Calculated properties

DFT-PBEsol run on rock-salt CdTe, uniaxial strain ∥ [110]: -2.25% finished: mean atomic volume = 26.9 A^3/atom; vs experimental value: unstrained CdTe (F-43m): volume = 34.01 Å³/atom (diffraction)
DFT (LDA) run on rock-salt NaBr (No. 225) finished: mean atomic volume = 24.3 A^3/atom; vs experimental value: volume = 26.65 Å³/atom (305 K, diffraction)
DFT-PBEsol run on TaSi3C4 (P3m1), +0.8% uniaxial strain along [11-20] finished: mean atomic volume = 11.3 A^3/atom
GFN1-xTB (tight binding) run on Zr₂SSe₃ (No. 156) (remark: doubtful: it relaxed to a cell whose proportions differ from the given one's by over 8%) finished: mean atomic volume = 23.7 A^3/atom
DFT (r2SCAN) run on NbTaC2 (P4/mmm) finished: mean atomic volume = 11.2 A^3/atom
PBE+U run on Gd2Fe17B2 (C2/m) finished: mean atomic volume = 12.9 A^3/atom
PET-OMat-S (machine-learned potential) run on Ta₃Ge₂Si₄ (No. 5), uniaxial strain ∥ [100]: +2% finished: mean atomic volume = 15.5 A^3/atom
PET-OMat-S (machine-learned potential) run on Ge₆SeTe₅ (No. 8), -1% equibiaxial strain in (001) finished: mean atomic volume = 27.3 A^3/atom
MACE-MPA-0 (machine-learned potential) run on CoAgGaSb (No. 31) finished: mean atomic volume = 17.9 A^3/atom
PET-OMat-S+D3(BJ) (machine-learned potential) run on Na₄Ag₄SeSTe₂ (No. 107), +2.4% equibiaxial strain in (001) finished: mean atomic volume = 22.8 A^3/atom
SevenNet-0 (machine-learned potential) run on InAl₂PAs₂ (No. 119), at 1 gigapascals finished: mean atomic volume = 24.0 A^3/atom
DFT-PBEsol run on SrLaGaO₄ (No. 107), +1.5% equibiaxial strain in (110) finished: mean atomic volume = 13.4 A^3/atom
PET-MAD-S 1.6 (machine-learned potential) run on K6NbVSe8 (R3) finished: mean atomic volume = 31.9 A^3/atom
MACE-MPA-0 (machine-learned potential) run on InCu₇O₄ (No. 10) finished: mean atomic volume = 14.2 A^3/atom
SCAN run on Sc2LuAlO6 (P-6m2) finished: mean atomic volume = 11.9 A^3/atom
PET-OMat-S (machine-learned potential) run on Sb₁₀Te₃ (No. 166), -3% equibiaxial strain in (0001) finished: mean atomic volume = 32.3 A^3/atom; vs experimental value: unstrained Sb10Te3 (R-3m): volume = 30.84 Å³/atom (293 K, diffraction)
DFT (r2SCAN) run on Hf₄CN₂ (No. 67) finished: mean atomic volume = 13.5 A^3/atom
DFT-PBEsol run on LaLuO3 (C2/m) finished: mean atomic volume = 14.4 A^3/atom
DFT-PBE run on Li₂PbTa₂O₇ (No. 139) finished: mean atomic volume = 12.2 A^3/atom
DFT (r2SCAN) run on cubic BaF₂ finished: mean atomic volume = 19.9 A^3/atom; vs experimental value: volume = 19.86 Å³/atom (diffraction)
PBE+U run on Eu₂FeGa₈ (No. 123) finished: mean atomic volume = 19.9 A^3/atom
PBEsol+D3 run on Ga₂SeS (No. 186), uniaxial strain ∥ [11̄00]: +2% finished: mean atomic volume = 22.6 A^3/atom
optB88-vdW run on Sr₂TiSnO₆ (No. 87), -3% equibiaxial strain in (100) finished: mean atomic volume = 12.5 A^3/atom
DFT-PBE run on NdNiCd4 (Cmcm) finished: mean atomic volume = 22.4 A^3/atom